Measurements on Y2Mo2O7 (Fd-3m) find a volume of 12.17 Å³/atom (diffraction). When Y₂Mo₂O₇ (#227) is calculated with MACE-MPA-0 (machine-learned potential), the volume is 12.8 Å³ per atom.

We ran DFT-r2SCAN on CrCo₇ (#123) (biaxially strained by -1.5% in the (001) plane) (remark: doubtful) and found that its volume is 11.0 Å³ per atom.

When LiMnAs (#129) is calculated with revTPSS (remark: not the ground state), the volume is 13.5 Å³ per atom.

When unstrained C4H10N2O4 (Pccn) is measured, the volume is 8.60 Å³/atom (293 K, diffraction). We ran PET-MAD-S 1.6+D3(BJ) (machine-learned potential) on C₄H₁₀N₂O₄ (#56) (biaxially strained by -2% in the (010) plane) and found that its volume is 8.2 Å³ per atom.

When C₇H₈O₂Te (#2) (ε_[010] = +0.75%, uniaxial) is calculated with r2SCAN+rVV10, the volume is 10.5 Å³ per atom.

We ran DFT-HSE06 on LuVPO (#51) and found that its volume is 17.2 Å³ per atom.

As measured, Fe3Sn (P63/mmc) has a volume of 13.98 Å³/atom (diffraction). We ran SevenNet-0 (machine-learned potential) on D019 Fe₃Sn and found that its volume is 13.9 Å³ per atom.

We ran HSE06+D3 on C5H8Te3 (C2/c) and found that its volume is 15.7 Å³ per atom.

We ran TM on Ti₅Fe₄Au (#123) and found that its volume is 13.4 Å³ per atom.

We ran r2SCAN+D3(BJ) on CuAgSbO₃ (#7) and found that its volume is 13.2 Å³ per atom.

We ran DFT-PBEsol on Cs₂SF₂Br₄ (#139) and found that its volume is 30.9 Å³ per atom.

When Y₆Rh₂Al₅GaGe₄ (#38) is calculated with r2SCAN+D3(BJ), the volume is 19.3 Å³ per atom.

We ran DFT-HSE06 on SrCaZnP₂ (#36) (biaxially strained by -2% in the (001) plane) and found that its volume is 23.0 Å³ per atom.

When Mg₂AgAlS₄ (#40) is calculated with DFT-PBEsol, the volume is 21.7 Å³ per atom.

We ran PET-OMAD-S (machine-learned potential) on In₆AlSb₇ (#160) (ε_[0001] = +1%, uniaxial) and found that its volume is 34.0 Å³ per atom.

When CsNa₂Au₃Sb₂ (#166) is calculated with DFT-HSE06, the volume is 29.1 Å³ per atom.